First-principles data

r2SCAN+rVV10 gives Ba$_2$Al$_2$Se$_5$ (space group C2/c, no. 15) a calculated energy gap of 3.10 eV.
HSE gives half-Heusler ZrCoAs a calculated energy gap of 1.85 eV.
r²SCAN gives Nb$_3$Mo$_2$C (space group C2/m, no. 12) a calculated energy gap of 0.00 eV.
r2SCAN+U+rVV10 gives layered LiCrO2 (space group R-3m) a calculated energy gap of 3.45 eV.
r²SCAN predicts that InRuO$_3$ (space group R3c, no. 161) has a calculated energy gap of 0.00 eV.
HSE gives Cr3B7O13Br (space group F-43c) a calculated energy gap of 4.36 eV.
r²SCAN gives MgGa2GeO6 (space group Imma) a calculated energy gap of 2.73 eV.
r2SCAN+rVV10 predicts that Hf$_2$PNS (space group R$\bar{3}$m, no. 166) has a calculated energy gap of 0.00 eV.
HSE gives Rh(NO$_2$)$_3$ (space group R3, no. 146) a calculated energy gap of 3.80 eV.
r2SCAN+U gives FePdTeO6 (space group P312) a calculated energy gap of 0.90 eV.
r²SCAN predicts that GaNbO$_4$ (space group I4$_1$/a, no. 88) has a calculated energy gap of 3.08 eV.
r²SCAN predicts that CaZnHf$_2$N$_4$ (space group Cm, no. 8) has a calculated energy gap of 1.51 eV.
r2SCAN+rVV10 gives Zn$_3$TeSe$_2$O$_4$ (space group P2$_1$, no. 4) a calculated energy gap of 1.41 eV.
G0W0 with spin-orbit coupling predicts that chalcopyrite MgSiAs$_2$ has a calculated energy gap of 2.05 eV. In experiments on it, the band gap is 1.83 eV.
r2SCAN+U gives Cu$_2$FeF$_6$ (space group C2/c, no. 15) a calculated energy gap of 0.21 eV.
r2SCAN+rVV10 gives IrS$_2$ (space group Pnma, no. 62) a calculated energy gap of 0.64 eV. Experimentally, it has a band gap of 0.9 eV (powder, 300 K, optical absorption).
r2SCAN+rVV10 predicts that LaCuSiTe$_4$ (space group Ama2, no. 40) has a calculated energy gap of 0.38 eV.
r2SCAN+U predicts that ZrTiVO$_6$ (space group C2, no. 5) has a calculated energy gap of 1.19 eV.
r2SCAN+rVV10 predicts that Al$_{23}$Sn$_{12}$BAs$_{23}$N (space group P3, no. 143) (no spin) has a calculated energy gap of 0.00 eV.
HSE gives CsEuMgF6 (space group Imma) a calculated energy gap of 4.56 eV.
r2SCAN+rVV10 predicts that Hf$_2$GeAs$_3$ (space group P$\bar{4}$m2, no. 115) has a calculated energy gap of 0.00 eV.
HSE predicts that SrCa$_2$BiN$_3$ (space group C2/m, no. 12) has a calculated energy gap of 0.00 eV.
r2SCAN+rVV10 gives PtVSbS$_6$ (space group P$\bar{1}$, no. 2) a calculated energy gap of 0.23 eV.
r2SCAN+rVV10 gives RhZrTe$_4$ (space group P2/m, no. 10) a calculated energy gap of 0.00 eV.